Calculated properties

r²SCAN+U predicts that K2CoCl2F4 (C2/m) has a ΔE_f of -2.08 eV/atom.

r²SCAN+D4 gives trigonal Zr2TiSe2S4 (P-3m1) a volume of 23.0 Å³ per atom.

PBEsol+DMFT at 600 K with a fixed double counting, paramagnetic predicts that KNiCoSe2 (C222) (double counting: fixed, kelvin: 600) has a DMFT bandgap E_g in the PM phase of 0.0 eV, a DMFT mass enhancement of 2.9, a DMFT Sommerfeld coefficient C_el/T per formula unit of 50.8 mJ/(mol K²), a maximum persistent local moment μ_loc (one Cartesian component, paramagnetic DMFT) of 1.5 μ_B and a maximum instantaneous local moment along a single axis (DMFT) of 1.87 μ_B.

PBE gives hexagonal Zr2Nb3GaSn3 (P63/mcm) a magnetic moment of 0.00 Bohr magnetons per atom.

r2SCAN gives Mg4TlSb3 (P4/mmm) a D_calc of 4.65 g/cc, an E_hull (compound itself excluded from the hull) of 42 meV atom⁻¹ and a cohesion energy of 2.46 eV/atom.

r2SCAN predicts that hexagonal ThHg2 (P63/mmc) has a D_calc of 13.55 g/cc, an E_hull (compound itself excluded from the hull) of -62 meV atom⁻¹, a cohesion energy of 2.65 eV/atom and a density of states at the Fermi energy of 0.26 per eV per atom.

PBE predicts that monoclinic Rb3GdF6 (P21/c) has a magnetic moment of 0.70 Bohr magnetons per atom.

r²SCAN+U gives orthorhombic manganese metagermanate (MnGeO3) (Fddd) a D_calc of 5.33 g/cc. Experiment gives MnGeO3 (orthopyroxene, Pbca) a density of 4.777 g/cm³ (calculated from lattice constants, X-ray diffraction).

r²SCAN, from the Fermi surface predicts that orthorhombic Y2AlSi2 (Immm) has a mean plasma energy ħω_p of 4.01 eV.

r2SCAN gives delta-vanadium nitride a D_calc of 6.05 g/cc, a cohesion energy of 5.95 eV/atom and a density of states at the Fermi energy of 0.801 per eV per atom. In the lab, it shows a density of 6.13 g/cm³ (298 K) and a cohesive energy of 6.25 eV per atom (rock-salt).

r²SCAN+U fit to orders, mean field gives rhombohedral NiMnF6 (R-3) (transition: Curie) a T_C^MFA (total-energy mapping) of 63 K.

r²SCAN+rVV10 predicts that monoclinic antimony trioxide (Sb2O3) (P21) has a magnetic moment of 0.00 Bohr magnetons per atom.

r2SCAN predicts that hexagonal SrCo5Ga6 (P6/mmm) has a magnetic moment of 0.00 Bohr magnetons per atom.

HSE06 predicts that Lu2Si2O7 (C2/m) has a computed E_gap of 6.51 eV. As measured, it has an optical gap of 7.15 eV (10 K, exciton peak in synchrotron VUV luminescence excitation).

r²SCAN+U predicts that monoclinic Na3Ni2AlO6 (C2/m) has an E_hull (compound itself excluded from the hull) of 17 meV atom⁻¹.

PBE gives PrRu2In2B (P4/mmm) a D_calc of 8.60 g/cc, an E_hull (compound itself excluded from the hull) of 76 meV atom⁻¹ and a density of states at the Fermi energy of 0.40 per eV per atom.

r²SCAN+rVV10 with independent particles and HSE06's gap, where absorption reaches 1 per μm predicts that rhombohedral Ba4CaS5 (R-3m) (gap: HSE06, wavelength: 589, thickness: 500) (remark: by direct transitions alone, 0.29 eV above the indirect gap) has a photon energy at which the absorption coefficient reaches 1 μm⁻¹ of 3.31 eV.

PBE predicts that tetragonal Ba3Tm2W2O12 (P-4m2) (remark: 4f moments left out) has a magnetic moment of 0.00 Bohr magnetons per atom.

r²SCAN+U gives MgCr2O4 (Fd-3m) a magnetic moment of 0.00 Bohr magnetons per atom.

r2SCAN predicts that cubic Cs2PdHg (Fm-3m) has a D_calc of 6.01 g/cc, a cohesion energy of 1.47 eV/atom and a density of states at the Fermi energy of 0.03 per eV per atom.

PBE linear response predicts that tetragonal SrFeNiAs2 (I-4m2) (transition: Néel) has a θ_CW (linear response) of -140 K.

PBE predicts that Y2RhPt5 (I4122) has a D_calc of 15.03 g/cc, an E_hull (compound itself excluded from the hull) of 13 meV atom⁻¹, a cohesion energy of 6.13 eV/atom and a density of states at the Fermi energy of 0.88 per eV per atom.

PBE predicts that rhombohedral Ti5Nb4Ga (R-3m) has a G of 27 GPa and a tensile modulus of 77 GPa.

r2SCAN gives MnAuSn2 (P-3m1) a volume of 22.0 Å³ per atom.